DFT results

r²SCAN+rVV10 predicts that K3LiHf2Te6 (#12) has a computed Eg^dir of 1.51 eV and a computed band gap with SOC of 0.91 eV.
DFT-HSE06 gives Fe9Ga7O24 (#1) a computed Eg^dir of 3.36 eV.
GW (G0W0@r²SCAN) gives orthorhombic SiSe2 (Ibam) a computed Eg^dir of 3.73 eV, a QP weight at the VBM of 0.78, a quasiparticle weight at the conduction band minimum of 0.80, a computed band gap with SOC of 3.49 eV and a computed smallest same-k valence-to-conduction gap with SOC of 3.73 eV. Experimentally, SiSe2 (phase not stated) has a band gap of 2.4 eV.
DFT-HSE06 gives IrV2S6 (P-1) a computed Eg^dir of 1.31 eV and a computed band gap with SOC of 1.27 eV.
DFT-r2SCAN predicts that SrTiO3 (strontium titanium trioxide) (#148) has a computed Eg^dir of 4.14 eV. Experiment gives SrTiO3 (cubic perovskite) a smallest direct gap of 3.75 eV (298 K, Gamma-Gamma).
DFT-HSE06 predicts that BaBiO(AsO4) (#12) has a computed Eg^dir of 4.55 eV, a computed band gap with SOC of 4.03 eV and a computed smallest same-k valence-to-conduction gap with SOC of 4.28 eV.
DFT-HSE06 predicts that SnSbAsSe (#160) has a computed Eg^dir of 1.95 eV, a computed band gap with SOC of 1.25 eV and a computed smallest same-k valence-to-conduction gap with SOC of 1.84 eV.
DFT-HSE06 predicts that SiO2 (silicon(IV) oxide) (#179) has a computed Eg^dir of 7.54 eV and a computed band gap with SOC of 7.39 eV. As measured, SiO2 (P42/mnm) has an optical gap of 8.75 eV (single crystal, 290 K, optical absorption threshold). As measured, SiO2 (quartz, P3121) has a band gap of 9.0 eV (approximate).
DFT-HSE06 predicts that K2AuSbCl6 (#1) has a computed Eg^dir of 3.95 eV, a computed band gap with SOC of 3.64 eV and a computed smallest same-k valence-to-conduction gap with SOC of 3.85 eV.
DFT-HSE06 gives BiNiIn2S6 (P21/m) a computed Eg^dir of 1.15 eV and a computed band gap with SOC of 1.12 eV.
DFT-r2SCAN predicts that Na6TlF12 (#148) has a computed Eg^dir of 1.10 eV and a computed band gap with SOC of 1.04 eV.
DFT-HSE06 predicts that Rb2Sc2Sb2O (I4/mmm) has a computed Eg^dir of 0.51 eV, a computed band gap with SOC of 0.30 eV and a computed smallest same-k valence-to-conduction gap with SOC of 0.30 eV.